Simulation summary

DFT-PBEsol predicts that Nb₂CN (space group R3̄m) has a lattice parameter along the a axis of 3.126 angstrom, a lattice constant c of 15.35 angstrom, a density ρ of 8.126 g/cm³, an average nearest-neighbour interatomic distance of 2.188 angstrom, a smallest first-neighbour distance of carbon of 2.162 angstrom and a longest C bond length in the first coordination shell of 2.162 angstrom.
DFT-PBEsol predicts that L11 CuPt (space group R3̄m) has a lattice parameter along the a axis of 2.696 angstrom, a lattice constant c of 12.77 angstrom, a density ρ of 16.03 g/cm³, an average nearest-neighbour interatomic distance of 2.637 angstrom, a smallest first-neighbour distance of platinum of 2.637 angstrom and a longest Pt bond length in the first coordination shell of 2.696 angstrom. As measured, it has a = 2.7, c = 12.9 Å (L1_1 (rhombohedral, ordered)). As measured, CuPt (rhombohedral mineral, R-3m) has a density of 15.63 g/cm³ (calculated from X-ray cell).
DFT-PBE gives Pd (space group Fm-3m) a lattice parameter along the a axis of 3.945 angstrom, a density ρ of 11.51 g/cm³ and an average nearest-neighbour interatomic distance of 2.789 angstrom. When it is measured, a = 3.88 Å and the density is 12 g/cm³ (at STP).
DFT-PBEsol predicts that the sodium lanthanum tantalum oxide NaLaTa₂O₆ (space group P4/mmm) (-2% biaxial strain parallel to (110)) has a lattice parameter along the a axis of 4.005 angstrom, a lattice constant c of 7.810 angstrom, a density ρ of 8.221 g/cm³, an average nearest-neighbour interatomic distance of 2.130 angstrom, a smallest first-neighbour distance of sodium of 2.775 angstrom and a longest Na bond length in the first coordination shell of 2.888 angstrom.
DFT-PBEsol gives the tungsten molybdenum silicide W₃Mo₂Si₁₀ (space group C2/m) (+0.5% uniaxial deformation along [001]) a lattice parameter along the a axis of 8.444 angstrom, a b of 3.195 angstrom, a lattice constant c of 15.08 angstrom, a density ρ of 8.471 g/cm³, an average nearest-neighbour interatomic distance of 2.590 angstrom and a smallest first-neighbour distance of silicon of 2.579 angstrom.
DFT (r2SCAN) predicts that GeSb₂Te₄ (space group I4̄m2) (pressure: 2 GPa) has a lattice parameter along the a axis of 6.005 angstrom, a lattice constant c of 11.85 angstrom, a density ρ of 6.426 g/cm³, an average nearest-neighbour interatomic distance of 2.963 angstrom, a smallest first-neighbour distance of tellurium of 2.908 angstrom and a longest Te bond length in the first coordination shell of 3.040 angstrom. In the lab, GeSb2Te4 (stable, layered, R-3m) at ambient pressure shows a density of 6.467 g/cm³ (calculated from lattice parameters).
DFT (r2SCAN) predicts that MoWGeSi₃ (space group P4mm) (+2% biaxial strain parallel to (001)) has a lattice parameter along the a axis of 3.302 angstrom, a lattice constant c of 7.857 angstrom, a density ρ of 8.464 g/cm³, an average nearest-neighbour interatomic distance of 2.574 angstrom, a smallest first-neighbour distance of silicon of 2.539 angstrom and a longest Si bond length in the first coordination shell of 2.738 angstrom.
DFT-PBEsol predicts that the scandium oxide Sc₂O₃ (space group R3̄c) has a lattice parameter along the a axis of 5.312 angstrom, a lattice constant c of 14.13 angstrom, a density ρ of 3.980 g/cm³, an average nearest-neighbour interatomic distance of 2.056 angstrom and a minimum nearest-neighbour distance for Sc of 2.056 angstrom. When Sc2O3 (body-centred cubic, Ia-3) is measured, the density is 3.864 g/cm³.
DFT (r2SCAN) gives the cadmium zinc selenide CdZnSe₂ (space group P4̄m2) (+1% biaxial strain parallel to (001)) a lattice parameter along the a axis of 4.188 angstrom, a lattice constant c of 5.890 angstrom, a density ρ of 5.397 g/cm³, an average nearest-neighbour interatomic distance of 2.522 angstrom, a smallest first-neighbour distance of zinc of 2.480 angstrom and a longest Zn bond length in the first coordination shell of 2.480 angstrom.
DFT-PBEsol predicts that RhCu (space group P-6m2) has a lattice parameter along the a axis of 2.624 angstrom, a lattice constant c of 4.261 angstrom, a density ρ of 10.88 g/cm³, an average nearest-neighbour interatomic distance of 2.614 angstrom, a smallest first-neighbour distance of rhodium of 2.614 angstrom and a longest Rh bond length in the first coordination shell of 2.624 angstrom.
PBE+D3(BJ) predicts that Pd₃P₂S₈ (space group P3̄m1) (-1.5% uniaxial deformation along [11̄00]) has a lattice parameter along the a axis of 6.722 angstrom, a lattice constant c of 7.285 angstrom, a density ρ of 3.677 g/cm³, an average nearest-neighbour interatomic distance of 2.111 angstrom, a smallest first-neighbour distance of phosphorus of 1.915 angstrom and a longest P bond length in the first coordination shell of 2.125 angstrom. When unstrained Pd3P2S8 (P-3m1) is measured, a = 6.836, c = 7.239 Å (diffraction).
DFT-PBE predicts that GeSnC₂ (space group R3m) has a lattice parameter along the a axis of 3.424 angstrom, a lattice constant c of 17.54 angstrom, a density ρ of 6.025 g/cm³, an average nearest-neighbour interatomic distance of 1.842 angstrom, a smallest first-neighbour distance of germanium of 2.100 angstrom and a longest Ge bond length in the first coordination shell of 2.100 angstrom.